DFT results

| Compound | Symmetry | System | Method | Remark | Volume [Å³ per atom] | expt. |
|---|---|---|---|---|---|---|
| Ge2Sn2S3Te | Cm, no. 8 | - | GGA-PBEsol | - | 23 | - |
| Sr2CaMgCl8 | Cmmm | - | MACE-MPA-0 (machine-learned potential) | - | 30 | - |
| LaPdAuSn2 | P4/nmm | - | vdW-DF-C09 | - | 23 | - |
| silver palladium indium antimonide (Ag3Pd3InSb) | Imm2, no. 44 | biaxially strained by +2.4% in the (010) plane | GGA-PBEsol | - | 17 | - |
| V2ReS2Se4 | P3m1, no. 156 | - | r2SCAN+rVV10 | - | 20 | - |
| Ru-Pt compound Ru3Pt5 | Cmmm, no. 65 | - | PET-OMat-S (machine-learned potential) | - | 15 | - |
| LiP3O8 | C2/m, no. 12 | - | SCAN+rVV10 | doubtful: it relaxed to a cell whose proportions differ from the given one's by over 8% | 10 | - |
| W-Ru-Pt compound WRu2Pt | Amm2, no. 38 | - | PET-OMat-S (machine-learned potential) | - | 15 | - |
| SrYLuF8 | C2/m | - | PET-MAD-S 1.6 (machine-learned potential) | - | 13 | - |
| Fe2CuAlC | P4/mmm | - | r²SCAN | doubtful | 11 | - |
| zirconium tantalum vanadium germanide (Zr2TaVGe2) | Immm, no. 71 | - | r²SCAN | - | 18 | - |
| titanite-type CaGe2O5 | C2/c, no. 15 | biaxially strained by +1.2% in the (100) plane | rigid-ion Morse (force field) | - | 12 | unstrained CaGe2O5 (P1): volume 11.28 Å³/atom (diffraction) |
| SnHgCuAgTe4 | I-4, no. 82 | -3% [100] uniaxial strain | GGA-PBEsol | - | 31 | - |
| Pd10SeS7 | P1, no. 1 | +2% [010] uniaxial strain | GGA-PBEsol | - | 17 | - |
| V2CTe | P6_3/mmc, no. 194 | - | MS-PBEl | - | 14 | - |
| Ge10SiC | Cm | at 1 GPa | GFN1-xTB (tight binding) | - | 22 | - |
| calcium lutetium platinum phosphide (Ca2LuPt7P3) | I-4m2, no. 119 | - | r²SCAN | - | 17 | - |
| lanthanum lead bismuth oxide (LaPb2BiO6) | R-3, no. 148 | - | GGA-PBEsol | - | 16 | - |
| RhCoHgAl | F-43m | - | GGA-PBEsol | - | 14 | - |
| Te | P3121 | +2.4% uniaxial strain along [0001] | r2SCAN-L | - | 36 | unstrained Te (P3121): volume 33.94 Å³/atom (diffraction) |
| A7 phosphorus | - | biaxially strained by -3% in the (0001) plane | PBEsol+D3(BJ) | doubtful: it relaxed to a cell whose proportions differ from the given one's by over 8% | 13 | unstrained P (Cmce): volume 19.03 Å³/atom (293 K, diffraction) |
| Re-Ru-Co compound ReRu4Co3 | Cmm2, no. 35 | P = 1.5 GPa | GGA-PBEsol | - | 12 | - |
| magnesium mercury selenide (Mg3HgSe4) | Pmm2, no. 25 | - | SevenNet-l3i5 (machine-learned potential) | - | 28 | - |
| Mg-Sc-Ni compound Mg4Sc5Ni | P4/mmm, no. 123 | -1% [001] uniaxial strain | r²SCAN | - | 22 | - |